First-principles data

ZnNiCr4Se8 in F-43m | r²SCAN | formation energy from the elements: -0.8 eV per atom
ordered BaHf0.5Zr0.5S3 in Fm-3m, cubic | r²SCAN+rVV10 | formation energy from the elements: -2.1 eV per atom
Cs2Cu3ZrF12 in R-3m, rhombohedral | r²SCAN | formation energy from the elements: -2.8 eV per atom
paraelectric SbSI in Pnma | r²SCAN+rVV10 | formation energy from the elements: -0.4 eV per atom [experimental value: SbSI (phase not stated): formation enthalpy -25.4 kcal/mol (vapour pressure measurement)]
BaC2 (barium carbide) in C2/c, monoclinic | r²SCAN | formation energy from the elements: -0.1 eV per atom [experimental value: BaC2 (I4/mmm): formation enthalpy -0.256 eV/atom (298 K)]
Ca2FeReO6 in P2_1/c, monoclinic | r²SCAN+U | formation energy from the elements: -2.5 eV per atom
InN in F-43m | r²SCAN | formation energy from the elements: -0.1 eV per atom [experimental value: InN (P63mc): formation enthalpy -4.8 kcal/mol (298 K)]
Ba4In2Te2Se5 in P4/mbm, tetragonal | r²SCAN+rVV10 | formation energy from the elements: -1.7 eV per atom
K2Mg(H2P2O7)2·2H2O in P-1, triclinic | r²SCAN | formation energy from the elements: -2.0 eV per atom
ordered Hf0.5Zr0.5O2 in I4_1md, tetragonal | r²SCAN | formation energy from the elements: -3.7 eV per atom
Ba2AgF8 in Immm, orthorhombic | r²SCAN | formation energy from the elements: -2.7 eV per atom
CsPt2Se3 in R-3m, rhombohedral | r²SCAN+rVV10 | formation energy from the elements: -0.8 eV per atom
CuIrF6 in P-1 | r²SCAN | formation energy from the elements: -1.7 eV per atom
Sc2Ti2O7 in C2/m, monoclinic | r²SCAN | formation energy from the elements: -3.6 eV per atom
rhombohedral CsGeCl3 in R3m | r²SCAN+rVV10 | formation energy from the elements: -1.6 eV per atom
PbReO4Cl in Pmn21 | r²SCAN | formation energy from the elements: -1.7 eV per atom
LaAuOSe in Cmme | r²SCAN | formation energy from the elements: -2.2 eV per atom
hexagonal tantalum diboride | r²SCAN | formation energy from the elements: -0.7 eV per atom [experimental value: formation enthalpy -52 kcal/mol, or -0.752 eV/atom (AlB2 type, 298 K)]
MgGa2GeN4 in I-42m, tetragonal | r²SCAN | formation energy from the elements: -0.7 eV per atom
LaWO4Cl in Pnma, orthorhombic | r²SCAN | formation energy from the elements: -2.9 eV per atom
CsAg5Te3 in P4_2/mnm, tetragonal | r²SCAN+rVV10 | formation energy from the elements: -0.3 eV per atom
alpha-BiB3O6 in C2 | r²SCAN | formation energy from the elements: -2.3 eV per atom
Rb2KCrF6 in I4/m, tetragonal | r²SCAN+U | formation energy from the elements: -3.1 eV per atom
Fe3F8·2H2O in P-1, triclinic | r²SCAN+U | formation energy from the elements: -2.1 eV per atom
ordered AgIn0.5Ga0.5Te2 in I-42m, tetragonal | r²SCAN+rVV10 | formation energy from the elements: -0.3 eV per atom
hafnium tin carbide MAX phase | r²SCAN | formation energy from the elements: -0.8 eV per atom
CuMnCr4S8 in F-43m, cubic | r²SCAN | formation energy from the elements: -1.0 eV per atom
RbAu(SO4)2 in P-1 | r²SCAN | formation energy from the elements: -1.3 eV per atom
MgBr2 (magnesium bromide) in P-3m1, trigonal | r²SCAN+rVV10 | formation energy from the elements: -1.7 eV per atom [experimental value: formation enthalpy -524.2 kJ/mol (powder, 298 K, solution calorimetry)]
Al4Sb2O9 in Pbam, orthorhombic | r²SCAN | formation energy from the elements: -2.7 eV per atom
BaP in P-62m, hexagonal | r²SCAN+rVV10 | formation energy from the elements: -1.2 eV per atom
Sr2CuO2Cl2 (strontium copper oxychloride) in I4/mmm, tetragonal | r²SCAN | formation energy from the elements: -2.4 eV per atom